At the DFT-PBE level, Heusler Rh2CuSn (#225) (+1.2% biaxial strain in the (001) plane) shows an atomic volume of 15 Å³/atom. Experimentally, unstrained Rh2CuSn (Fm-3m) has a volume of 14.51 Å³/atom (diffraction).
According to PET-OMat-S (machine-learned potential), LiF2H (R-3m) has an atomic volume of 9 Å³/atom.
According to LDA+U, cubic InCrF4 (#215) has a N(E) within ~0.2 eV of E_F of 0.953 states/eV per atom, a degree of spin polarisation around E_F of 100 % and a maximum atom-resolved spin moment of 2.979 Bohr magnetons.
At the PET-MAD-S 1.6 (machine-learned potential) level, trigonal NbSi3C4 (#156) shows a C44 of 83.51 GPa, a VRH Poisson's ratio of 0.250, a longitudinal sound velocity v_l (polycrystalline) of 9.484 km s⁻¹, a polycrystalline shear wave velocity of 5.476 km s⁻¹ and a Debye temperature from elastic constants of 806.9 K.
According to HSE06@PBE, tetragonal HgP4 (#92) has a computed band gap of 0.9 eV.
At the PET-MAD-S 1.6 (machine-learned potential) level, orthorhombic Ga2InAs3 (#44) shows a formation energy of -0.4 eV/atom.
According to DFT-PBEsol, Al4P3As (Amm2) (on the lattice of Ga4P3As) has an isotropic shear modulus μ (Hill approximation) of 44.10 GPa, a Young's modulus (Voigt–Reuss–Hill average) of 113.4 GPa, a VRH Poisson's ratio of 0.286, a longitudinal sound velocity v_l (polycrystalline) of 7.298 km s⁻¹ and a polycrystalline shear wave velocity of 3.994 km s⁻¹.
According to PET-OMat-S (machine-learned potential), monoclinic ordered RuGe0.5Si0.5 (#4) (+1% biaxial strain in the (001) plane) (remark: without LO-TO splitting) has a highest Γ-point phonon frequency of 406 1/cm.
At the PBE0@PBE level, rhombohedral CsO3Cl (#160) shows a computed band gap of 7.9 eV.
According to HSE06@PBE, monoclinic ordered Cd0.2Mg0.8O (#8) has a computed direct gap E_g,dir of 3.427 eV.
At the DFT (r2SCAN) level, rhombohedral Ru2Nb3N5 (#166) shows a D_calc of 8.846 g/cm³, an average distance from each atom to its closest neighbor of 2.149 Å, a cell length a of 3.193 Å, a lattice constant c of 35.13 Å and an average distance from the Ru site to its 6 nearest neighbors of 2.165 Å.
According to DFT-PBE, monoclinic SnZn3O4 (#8) has an electron effective mass of 0.62 m₀.
According to DFT-PBEsol, tetragonal KScZr2O6 (#123) has a lowest optical phonon frequency at Γ (imaginary shown as negative) of -278.9 1/cm.
At the MACE-MPA-0 (machine-learned potential) level, rhombohedral BaY2HfO6 (#155) shows a lowest optical phonon frequency at Γ (imaginary shown as negative) of -234.5 1/cm.
According to r2SCAN+rVV10, GeSn2C2 (R3m) (remark: doubtful: it includes the strain energy of another functional's geometry) has a formation energy of 0.7 eV/atom.
At the PET-OMAD-S (machine-learned potential) level, tetragonal SrAg2Si2 (#139) shows a formation energy of -0.3 eV/atom.